DFT results

compound, symmetry, system, method, remark, result, observed
defect chalcopyrite HgGa2S4, -, -, PBE, -, ρ 4.689 g/cm^3; nearest-neighbor distance averaged over all atoms 2.352 Å; unit-cell edge length a 5.645 Å; length of lattice vector c 10.41 Å; mean bond length between the S site and its 3 nearest neighbours 2.405 Å, "density 5 g/cm³ (defect chalcopyrite), a = 5.5 Å"
CaZnAsF, P-6m2, at 6 GPa, HSEsol, -, calculated E_g^dir 2.776 eV, -
NaMgF3, Pnma, -, SevenNet-l3i5 (machine-learned potential), -, cell volume per atom 11.7 Å³ per atom, volume 11.28 Å³/atom (diffraction)
CoWP, Pnma, -2.4% biaxial strain in the (001) plane, PBE, -, unit-cell edge length a 5.651 Å; unit-cell parameter b 3.668 Å; length of lattice vector c 6.900 Å; ρ 12.71 g/cm^3; nearest-neighbor distance averaged over all atoms 2.239 Å; minimum first-shell coordination distance d_min of Co 2.155 Å, -
FeCoNi, P3m1, +1.5% biaxial strain in the (0001) plane, PET-OMat-S (machine-learned potential), -, strain energy 5.526 meV/atom; avg. in-plane stress (+ = tension) 5.095 GPa, -
BaSrZr2O6, Pmm2, -, PBEsol, -, maximum distance from O to its first-shell neighbors 2.135 Å, -
Ga6N5P, Cm, -, r2SCAN, -, cell volume per atom 12.7 Å³ per atom, -
YScTa2O8, P2, +0.75% uniaxial strain along [100], LDA, -, cell volume per atom 11.5 Å³ per atom, -
WCo4Ni3, P-4m2, -, PBE, -, average DOS within approximately ±0.2 eV of the Fermi level 0.892 states/eV per atom; spin polarization P close to the Fermi level -70.55 %; maximum local spin moment 1.817 Bohr magnetons, -
MoSSe, P-6m2, -2.25% biaxial strain in the (0001) plane, HSE06, -, calculated E_g^dir 1.742 eV, -
Ba3C, P63/mcm, -0.5% biaxial strain in the (0001) plane, PBE, -, unit-cell edge length a 7.740 Å; length of lattice vector c 7.372 Å; ρ 3.682 g/cm^3; nearest-neighbor distance averaged over all atoms 2.815 Å; minimum first-shell coordination distance d_min of Ba 2.815 Å; maximum distance from Ba to its first-shell neighbors 2.815 Å, -
Hf2ZrC3, I4/mmm, -, PBEsol, -, average DOS within approximately ±0.2 eV of the Fermi level 0.140 states/eV per atom, -
HfZrNbN3, Imm2, -, PBE, -, cell volume per atom 11.6 Å³ per atom, -
WSnS2Se2, P-6m2, on the lattice of WVS2Se2, PBE+D3(BJ), -, average DOS within approximately ±0.2 eV of the Fermi level 0.116 states/eV per atom, -
Mg6CuS7, R-3m, -, PBE, -, magnetization M 0.06 μ_B/atom, -
YZr2Ni3Al3, Ima2, -, r2SCAN, doubtful: it includes the strain energy of another functional's geometry, formation energy -0.67 eV atom⁻¹, -